## KBaPtAs in Pnma
r2SCAN+rVV10 results
magnetic moment: 0.0 Bohr magnetons per atom

## cubic antiperovskite Sr₃SiO in Pm3̄m, non-spin-polarized
r2SCAN meta-GGA results
crystal density: 3.99 g/cc
atomisation energy per atom: 4.05 eV atom⁻¹

## NbFe6Ge4Si2 in P6/mmm
DFT (PBE) results
crystal density: 7.66 g/cc
decomposition energy (negative if stable): 17 meV atom⁻¹
atomisation energy per atom: 4.94 eV atom⁻¹
electronic density of states at the Fermi level N(EF): 0.97 per eV per atom

## V2O5 in I213
r2SCAN meta-GGA results
crystal density: 1.48 g/cc
decomposition energy (negative if stable): 63 meV atom⁻¹
atomisation energy per atom: 5.77 eV atom⁻¹
experimental value: V2O5 (Pmmn): density 3.35 g/cm³ (298 K), cohesive energy 5.56 eV per atom

## BGGS in P1
r2SCAN meta-GGA results
ΔHf: -1.1 eV atom⁻¹

## Al₂CdSeS₃ in Pc
HSE06 hybrid DFT results
computed energy gap: 3.8 eV

## IrZnF₆ in R3̄
r2SCAN meta-GGA results
average volume per atom: 12 Å³/atom

## Rb₂InH₆B in P2₁/m
r2SCANh results
computed energy gap: 1.6 eV

## LaB₂ in P6/mmm
r2SCAN meta-GGA results
average volume per atom: 14 Å³/atom

## Co₂ThSm₄B₆ in R3̄m
r2SCAN meta-GGA results
B0: 104 GPa

## GaZnSc in P6₃mc
r2SCAN meta-GGA results
magnetic moment: 0.0 Bohr magnetons per atom

## MnCuGd₂O₆ in P2₁/c
DFT (PBE) results
magnetic moment: 1.2 Bohr magnetons per atom

## MnB₂O₄ in C2/c, double counting: following, kelvin: 600
PBEsol+DMFT at 600 K, paramagnetic results
paramagnetic bandgap Eg calculated with DMFT: 5.9 eV
max. long-lived local moment mz (DMFT, PM phase): 4.9 μ_B
maximum DMFT instantaneous local moment √⟨m_z²⟩: 4.89 μ_B

## Ga₄ZnPtHf in P4/mmm
r2SCAN meta-GGA results
elastic shear modulus: 50 GPa
E: 133 GPa

## K₂NiC₂O₆ in R3̄m
r2SCAN meta-GGA results
average volume per atom: 12 Å³/atom

## potassium hexafluorotitanate in Fm3̄m
PBE0 results
ΔHf: -3.4 eV atom⁻¹

## Pt₂CoNiO₆ in Cmmm
r2SCAN+U results
elastic shear modulus: 84 GPa
E: 225 GPa

## Al3O4F in R-3
HSE06 hybrid DFT results
computed min. direct gap: 8.26 eV

## Tl₄IrLu₅ in P4/mcc
a learned potential, which relaxed it where DFT didn't results
relaxed volume (MLIP only): 24.99 Å³/atom
formation energy from geometry optimization with a machine learning interatomic potential alone: -0.469 eV atom⁻¹
MLIP E_hull (MLIP-relaxed structure): 66 meV atom⁻¹

## PbLi₂GeS₄ in I4̄2m
r2SCAN meta-GGA results
magnetic moment: 0.0 Bohr magnetons per atom

## GdEuRbF₆ in P3̄
DFT (PBE) results
magnetic moment: 0.0 Bohr magnetons per atom

## SiH₃I in Cmc2₁
r2SCAN+D4 results
average volume per atom: 20 Å³/atom
experimental value: SiH3I (P21/c): volume 19.59 Å³/atom (diffraction)

## ZrThBa₂O₆ in Fm3̄m
HSE06 hybrid DFT results
computed min. direct gap: 5.37 eV
crystal density: 6.89 g/cc
decomposition energy (negative if stable): 64 meV atom⁻¹

## Cu₆La₄O₄Se₅ in I4/mmm
r2SCAN meta-GGA results
ΔHf: -1.9 eV atom⁻¹